DFT results

PBEsol gives Si3N2P2 [P21/m] (in the Ge3N2P2 lattice) (remark: without LO-TO splitting) a highest zone-center phonon frequency of 877 cm-1. PBE predicts that polar orthorhombic ZrO2 (biaxially strained by -3.6% in the (100) plane, cell otherwise fixed) has a mean distance to the nearest neighbour of 2.043 Å, a shortest distance from Zr to its first shell of neighbours of 2.010 Å and a longest distance from Zr to its first shell of neighbours of 2.203 Å. PBEsol gives CuAl2 [I4/mmm] a density of 4.556 g/cm³, a mean distance to the nearest neighbour of 2.607 Å, a lattice constant a of 2.762 Å, a lattice constant c of 11.22 Å and a mean distance from the Cu site to its 14 nearest neighbours of 2.834 Å. In experiments on it, a = 4.05, c = 5.8 Å (θ' (tetragonal), semicoherent precipitate in Al-Cu alloy). In experiments on CuAl2 (θ, tetragonal, I4/mcm), the density is 4.34 g/cm³. PBE gives YInGa4N6 [Cm] ((010) in-plane biaxial strain of +2.4%) a lattice constant a of 6.002 Å, a lattice constant b of 9.997 Å, a lattice constant c of 5.483 Å, a density of 5.720 g/cm³, a mean distance to the nearest neighbour of 2.028 Å and a shortest distance from Y to its first shell of neighbours of 2.268 Å. HSE06@PBE gives Ta2S5 [Pmmn] a computed smallest direct gap of 2.067 eV. SevenNet-0 (machine-learned potential) gives hcp Tb [P63/mmc] a volume of 32.1 Å³/atom. In the lab, it shows a volume of 32.13 Å³/atom (diffraction). CHGNet 0.3.0 (machine-learned potential) gives Ru11Mo [Pmm2] (+2% uniaxial strain along [100]) a volume of 14.1 Å³/atom. r2SCAN predicts that wurtzite HgTe [P63mc] has a volume of 35.6 Å³/atom. As measured, HgTe (F-43m) has a volume of 33.50 Å³/atom (diffraction). HSE06 gives wurtzite AlSb [P63mc] (biaxially strained by +1% in the (11-20) plane, cell otherwise fixed) a computed band gap of 1.44 eV. In experiments on unstrained AlSb (zincblende, F-43m), the band gap is 1.6 eV (0 K). PBEsol gives MoPtNiAl3 [Amm2] (uniaxial strain ∥ [100]: +2.4%, transverse dimensions constant) a density of states within about 0.2 eV of the Fermi level of 0.636 states/eV per atom, an energy relative to the unstrained cell of 5.046 meV/atom and a uniaxial stress, positive in tension of 5.233 GPa. LDA predicts that rhombohedral WS2 (under 0.5 GPa) has a computed smallest direct gap of 1.875 eV. Measurements on WS2 (3R, R3m) at ambient pressure find a smallest direct gap of 2.06 eV (77 K, A exciton transition energy, exciton binding not added). r2SCAN gives Mo3Re [P4/mmm] a volume of 15.5 Å³/atom. rVV10 gives In2Al4N3Sb3 [P3m1] (on the lattice of Ga2Al4N3Sb3) a density of states within about 0.4 eV of the Fermi level of 0.281 states/eV per atom. optB88-vdW gives LaB6 [Pm-3m] (uniaxial strain ε = -1.5% along [001]) a computed band gap of 0.00 eV. PBE predicts that ordered Sn0.25Si0.75O2 [C2] (remark: doubtful) has a hole mass (harmonic mean over directions) of 4.870 m_e. r2SCAN+D3(BJ) gives CaMg2Bi2 [P-3m1] (uniaxial strain ε = +1.5% along [0001]) a volume of 29.9 Å³/atom. Measurements on unstrained CaMg2Bi2 (P-3m1) find a volume of 29.57 Å³/atom (173 K, diffraction). PET-OMat-S (machine-learned potential) predicts that Mg4MoN4 [P-43m] has a formation energy of -0.28 eV/atom. PBE+SOC predicts that dhcp Co has a net magnetic moment of 1.59 μB/atom. In experiments on Co (fcc, Fm-3m), the saturation moment per atom is 1.753 μB (0 K). PET-OMAD-S (machine-learned potential) predicts that ordered Ge0.2Si0.8C [R3m] has a volume of 11.1 Å³/atom. PET-OMat-S (machine-learned potential) predicts that Ag5Cl3I2 [Immm] has a volume of 24.9 Å³/atom. PBE gives a sheet of MoSSe (-1.5% uniaxial strain in its plane, at right angles to a shortest lattice vector) (remark: doubtful) an electron affinity of 4.35 eV. LDA+SOC gives 4H-Si a computed band gap of 0.48 eV. Experiment gives Si (diamond cubic, Fd-3m) a band gap of 1.17 eV (0 K, literature experimental gap versus temperature). LDA gives ZrVSi [P4/nmm] a density of states within about 0.2 eV of the Fermi level of 0.486 states/eV per atom. PBE gives AlAg3 [Pm-3m] a lattice constant a of 4.093 Å, a density of 8.492 g/cm³ and a mean distance to the nearest neighbour of 2.894 Å. Experiment gives AlAg3 (Mn type (cP20), P4332) a density of 8.7 g/cm³. PBEsol predicts that Nb2VN3 [P-3m1] (under 1.5 GPa) has a change in volume of -0.449 %. PBEsol gives FeSi-type RuSi [P213] (+2% biaxial strain in the (001) plane) a volume of 13.2 Å³/atom. PBE predicts that Sm2Y6Fe5C12 [C2/m] has a volume of 14.5 Å³/atom. PBE+U gives GdSO4F [Pnma] a formation energy of -2.97 eV/atom. GFN1-xTB (tight binding) gives ordered Sn0.125Si0.875C [Cm] (uniaxial strain ∥ [001]: -4.5%, transverse dimensions constant) a hole mass (harmonic mean over directions) of 1.268 m_e. r2SCAN predicts that ordered W0.75Mo0.25O3 [Cm] (uniaxial strain ε = +2.4% along [100]) has an energy relative to the unstrained cell of 4.633 meV/atom and a uniaxial stress, positive in tension of 2.101 GPa. PBEsol gives ordered Ge0.5Si2.5N4 [R-3m] (under 3 GPa) (remark: doubtful) a hole mass (harmonic mean over directions) of 1.037 m_e. PBE predicts that Mn5NiSnGe [Amm2] (uniaxial strain ε = -0.5% along [001]) has a density of states within about 0.2 eV of the Fermi level of 0.837 states/eV per atom, a spin polarisation near the Fermi level of 8.26 %, a largest spin moment on one atom of 2.029 μB, an energy relative to the unstrained cell of 0.223 meV/atom and a uniaxial stress, positive in tension of -1.086 GPa.